DFT results

With PBEsol+D3(BJ), we obtain for cubic C4H6AuF6N2P in Pa-3 (+2% [110] uniaxial strain) (remark: doubtful: the cells may differ in a second way, such as a distortion that only some of them made, so their differences needn't come from the stated change) a calculated band-gap energy of 4.6 eV.

With DFT (r2SCAN), we obtain for orthorhombic Zn7Cu in Fmmm (-4.5% (010) biaxial strain) a lattice parameter a of 4.976 Å, a lattice constant b of 7.906 Å, a c-axis length of 10.64 Å, a volumetric mass density of 8.273 g/cm^3, an average nearest-neighbour interatomic distance of 2.489 Å and a minimum distance from Zn to its nearest neighbors of 2.488 Å.

Calculations on triclinic C22H24S2 in P-1 (external pressure of 0.5 GPa) with rVV10 yield a volume per atom of 9 Å³ per atom. In the lab, C22H24S2 (P-1) at ambient pressure shows a volume of 9.79 Å³/atom (300 K, diffraction).

With B1WC, we obtain for Ag2InSbSe4 in C2 a calculated band-gap energy of 1.4 eV.

With DFT-PBEsol, we obtain for orthorhombic Ru4Ni in Immm a N(E) within ~0.2 eV of EF of 0.970 states/eV per atom.

Calculations on monoclinic SrCa2PbTe4 in P2/m with WC yield a volume per atom of 33 Å³ per atom.

With DFT (r2SCAN), we obtain for CsYbF3 in Pm-3m a volume per atom of 17 Å³ per atom.

With SevenNet-l3i5 (machine-learned potential), we obtain for CoIr2Al4 in C2/m a wavenumber of the lowest-lying optical phonon at the Brillouin zone centre (negative if imaginary) of 37.46 1/cm.

Calculations on InTe2 in Pa-3 with HSE06+D3(BJ) yield a N(E) within ~0.4 eV of EF of 0.436 states/eV per atom and a structural energy difference relative to the Cmcm form of 142.1 meV atom⁻¹.

Calculations on ZrIr2Si in Cmcm (-2.25% biaxial strain in the (010) plane, other dimensions held) with DFT (r2SCAN) yield a calculated band-gap energy of 0.0 eV.

With MS-PBEl, we obtain for CoAg2CuIn2 in P3m1 a N(E) within ~0.2 eV of EF of 0.282 states/eV per atom, a spin polarization near the Fermi level of -16.02 % and a largest on-site spin moment of 1.841 μ_B.

Calculations on orthorhombic BaGe6 in Cmcm with DFT (r2SCAN) yield a volume per atom of 24 Å³ per atom. In the lab, BaGe6 (Cmcm) shows a volume of 22.73 Å³/atom (293 K, diffraction).

With DFT (r2SCAN), we obtain for monoclinic PtPd2NiGe4 in Pm (+4.5% [001] uniaxial strain) a volume per atom of 16 Å³ per atom.

With DFT (r2SCAN), we obtain for tetragonal SrRhAg2F8 in I-4m2 (external pressure of 8 GPa) (remark: doubtful) an average nearest-neighbour interatomic distance of 2.171 Å.

With DFT-PBEsol, we obtain for tetragonal TaZnGa2 in P4/mmm (remark: doubtful) an average vF of 6.043 10⁵ m/s.

With DFT (r2SCAN), we obtain for rhombohedral Ba2Pd6GaAs in R-3m a volumetric mass density of 8.014 g/cm^3, an average nearest-neighbour interatomic distance of 2.621 Å, a lattice parameter a of 6.667 Å, a c-axis length of 17.08 Å and a mean bond length between the Ga site and its 6 nearest neighbours of 2.505 Å.